First-principles data

rSCAN gives Sr2Au2PAs (No. 187) (uniaxial strain ε = +2.4% along [11-20]) an energy relative to the unstrained cell of 5.133 meV/atom and a uniaxial stress, positive in tension of 2.888 GPa. SOGGA11 predicts that Pd3Al2Sn3 (R-3m) (on the lattice of Pd3In2Sn3) has a density of states within about 0.2 eV of the Fermi level of 0.416 states/eV per atom. r2SCAN gives FeAu2In (Pmmm) (+3% uniaxial strain along [100]) a calculated band gap of 0.00 eV. PBEsol+SOC predicts that Hf3FeIr2 (P4/mmm) (remark: doubtful) has a density of states within about 0.2 eV of the Fermi level of 0.787 states/eV per atom. HSE06 predicts that Ba3SiN3 (No. 148) has a density of 5.159 g/cm³, a mean distance to the nearest neighbour of 2.165 Å, a lattice constant a of 10.06 Å, a lattice constant c of 10.61 Å and a mean distance from the Ba site to its 5 nearest neighbours of 2.876 Å. r2SCAN predicts that SnZrO3 (No. 99) (uniaxial strain ε = -1% along [110]) has a lattice constant a of 4.062 Å, a lattice constant c of 4.376 Å, a density of 5.933 g/cm³, a shortest distance from Sn to its first shell of neighbours of 2.424 Å and a longest distance from Sn to its first shell of neighbours of 2.424 Å. PBEsol gives a 2D slab of InSiTe3 (isotropic in-plane strain of +3%) an electron affinity of 4.57 eV. PET-OMAD-S+D3(BJ) (machine-learned potential) gives Li2CdGeSe2Te2 (No. 5) an energy relative to the Fmm2 order of 1.695 meV/atom. LDA gives MgPtGa (I4mm) a formation energy of -0.62 eV/atom. HSE06 gives Al2F3 (No. 12) (remark: doubtful: it includes the strain energy of another functional's geometry) a formation energy of -2.58 eV/atom. vdW-DF-cx gives Fe4PtPd3 (No. 123) a magnetic moment of 1.63 μB/atom. LAK gives InAl7P2As6 (Pm) an electron effective mass of 0.34 m_e. Experiment gives SnS (orthorhombic (GeS-type, Pnma)) a band gap of 1.16 eV (single crystal, 20 K, x-polarised optical absorption). LDA predicts that SnS (No. 194) has a calculated band gap of 0.00 eV. LDA predicts that ScIrAl (No. 189) has a density of states within about 0.2 eV of the Fermi level of 0.659 states/eV per atom. r2SCAN predicts that Hg3S2Se (No. 160) has a volume of 27.2 Å³/atom. HSE06 gives MgZnHg4S6 (No. 8) (constrained to the MgZnHg4Se6 lattice) a calculated smallest direct gap of 1.021 eV. r2SCAN gives MgSbTe2I (No. 12) a shear modulus (Hill average) of 14.89 GPa, a Young's modulus (Hill average) of 36.62 GPa, a Poisson's ratio (Hill average) of 0.230, a longitudinal speed of sound in a polycrystal of 2.849 km/s and a transverse speed of sound in a polycrystal of 1.688 km/s. HSE06 gives ZrHg2Sb (No. 119) ((001) biaxial strain, ε = -1.6%) a volume of 21.8 Å³/atom. PBEsol predicts that Sc2NAs (No. 166) has a lowest optical phonon at the zone centre (negative if imaginary) of 180.8 cm⁻¹. r2SCAN gives BaPd5 (No. 216) a lowest optical phonon at the zone centre (negative if imaginary) of 27.32 cm⁻¹. r2SCAN+D3(BJ) predicts that BiTaSe4 (No. 12) has a formation energy of -0.60 eV/atom. r2SCAN predicts that PbSnCd2Se4 (No. 160) (remark: doubtful: the gap is so narrow that the bands may be inverted) has an electron effective mass of 0.18 m_e. LDA gives Ge2Si3C2 (No. 160) (under 1.5 GPa pressure) a density of states within about 0.4 eV of the Fermi level of 0.150 states/eV per atom. CHGNet 0.3.0 (machine-learned potential) predicts that InGaAsSb (No. 123) has a volume of 24.6 Å³/atom.